DFT results

CoHfSi (Pnma), (001) biaxial strain, ε = +2.4% / r²SCAN / electronic density of states near the Fermi level (within about 0.4 eV): 0.654 states/eV per atom / average in-plane stress (tensile positive): 6.999 GPa
PtCo3Ni (R3m), +1.5% uniaxial strain along [010] / r²SCAN / electronic density of states near the Fermi level (within about 0.2 eV): 0.959 states/eV per atom / spin polarization near the Fermi level: -71.24 % / maximum atom-resolved spin moment: 1.965 μ_B
ordered Y₂Sn₀.₅Si₀.₅S (I4̄m2) / rev-vdW-DF2+U / electronic density of states near the Fermi level (within about 0.2 eV): 0.245 states/eV per atom
Se₂SnSr (P4/mmm) / HSE06 / calculated lowest direct bandgap: 0.378 eV
ordered Mg₀.₅Zn₀.₅GaAlO₄ (Imm2) / PBEsol / conduction-band effective mass: 0.30 m_0
AlCuTe₈V₄ (P4̄2m) / PBEsol / density: 5.375 g/cm^3 / ⟨d_NN⟩: 2.591 Å / length of lattice vector a: 5.876 Å / cell parameter along the c axis: 11.77 Å / average of the 4 shortest interatomic distances from the V site: 2.603 Å
Ni5CuAl4 (P4/mmm) / r²SCAN / mean atomic volume: 11.5 Å^3/atom
KBaHgSb (P4/nmm) / N12-SX / strong optical absorption onset E_onset at 10 μm⁻¹: 1.526 eV / R(589 nm): 43.76 % / index of refraction at 589 nm: 3.837 / index of refraction at 193 nm: 1.336 / Im(ñ) at 193 nm: 1.795
Fe₂NaSb₂ (I4/mmm), +1.6% axial strain in the [100] direction / PBEsol / electronic density of states near the Fermi level (within about 0.2 eV): 0.495 states/eV per atom / spin polarization near the Fermi level: 3.76 % / maximum atom-resolved spin moment: 2.056 μ_B / E_strain: 0.170 meV atom⁻¹ / tension-positive uniaxial stress: 0.180 GPa
SbSc₂Te (Pmmn), at the lattice parameters of Sc₂SbSe / HSE06 / calculated band gap: 0.00 eV
Co₄Cu₃ (I4/mmm), at the lattice parameters of Co₄Pt₃ / PBEsol / polycrystalline shear wave velocity: 2.465 km/s / Debye characteristic temperature from elastic data: 350.4 K
CuF₆Si (P1̄) / r²SCAN / maximum atom-resolved spin moment: 0.820 μ_B
post-perovskite MgGeO3 (Cmcm), -0.5% biaxial strain in the (001) plane / LAK / mean atomic volume: 9.2 Å^3/atom; vs experiment: unstrained MgGeO3 (C2/c): volume 10.88 Å³/atom (293 K, diffraction)
Al₃BGaP₅ (R3m), (101̄0) biaxial strain, ε = -0.5% / PET-MAD-S 1.6 (machine-learned potential) / mean atomic volume: 18.6 Å^3/atom
Sr3In2O6 (I4/mmm), +0.75% biaxial strain in the (001) plane / PBEsol / harmonic average of the effective mass of holes over crystal directions: 0.884 m_0 / E_strain: 1.117 meV atom⁻¹ / average in-plane stress (tensile positive): 1.712 GPa
Fe₂Pd₃Pt₃ (Fmmm) / HSE06 / ΔH_f: -0.39 eV/atom
PdPt₂Sb₂ (R3̄m), +2% axial strain in the [112̄0] direction / r²SCAN / mean atomic volume: 20.0 Å^3/atom
CoCu₂Sn₄ (C2/m) / PBEsol / mean atomic volume: 18.3 Å^3/atom
ordered Mg₀.₅Cd₀.₅Ni₂Ga (Cmmm) / MACE-MPA-0 (machine-learned potential) / lowest Γ-point phonon frequency excluding acoustic modes (imaginary reported as negative): 74.23 cm⁻¹
half-Heusler PbPtZr / GLLB-SC / calculated band gap: 1.03 eV
C₈Si₃TiW₄ (P3m1) / SCAN / electronic density of states near the Fermi level (within about 0.4 eV): 0.411 states/eV per atom
Al₂IrMg₄Pt (P6̄m2), at 4 GPa / r²SCAN / mean atomic volume: 16.9 Å^3/atom
TiMoCo6 (P-6m2), at 16 GPa / LDA / electronic density of states near the Fermi level (within about 0.2 eV): 0.868 states/eV per atom
B₄N₃Sb (Amm2), at the lattice parameters of B₄N₃As / r²SCAN / ⟨d_NN⟩: 1.625 Å / average of the 4 shortest interatomic distances from the Sb site: 1.992 Å
Pb3Be3S2Se4 (Cm), -0.75% uniaxial strain along [010] / PBEsol / median optical transition energy: 4.098 eV / E_strain: 0.285 meV atom⁻¹ / tension-positive uniaxial stress: -0.479 GPa
Rh₂ScTe₂Yb (P4̄m2), (001) biaxial strain, ε = -1% / r2SCAN-L (remark: 4f levels left out) / calculated band gap: 0.00 eV
V₃Zn (Pm3̄m), (111)-layered antiferromagnetic order / optB88-vdW (remark: doubtful: it includes the strain energy of another functional's geometry) / relative energy vs. FM start: 1.22 meV per V atom
AgHfRhSn (F4̄3m) / HSE06 / electronic density of states near the Fermi level (within about 0.2 eV): 0.140 states/eV per atom / c11: 151.7 GPa / c12: 160.0 GPa / c44: 65.35 GPa
MgSc2Se4 (I-4) / PET-OMat-S+D3(BJ) (machine-learned potential) / c44: 11.99 GPa / polycrystalline Poisson's ratio ν (Hill average): 0.365 / longitudinal sound velocity v_l (polycrystalline): 3.218 km/s / polycrystalline shear wave velocity: 1.482 km/s / Debye characteristic temperature from elastic data: 163.7 K
Co₃FePt (P2₁/m), (001) biaxial strain, ε = +0.75% / r²SCAN / electronic density of states near the Fermi level (within about 0.2 eV): 0.726 states/eV per atom / spin polarization near the Fermi level: -57.37 % / maximum atom-resolved spin moment: 2.987 μ_B
VMnPt4Al2 (P4mm) / HSE06 / magnetic moment: 0.00 μ_B/atom
ordered Ga₀.₂Al₀.₈P₀.₈As₀.₂ (I4̄) / TASK / harmonic average of the effective mass of holes over crystal directions: 0.347 m_0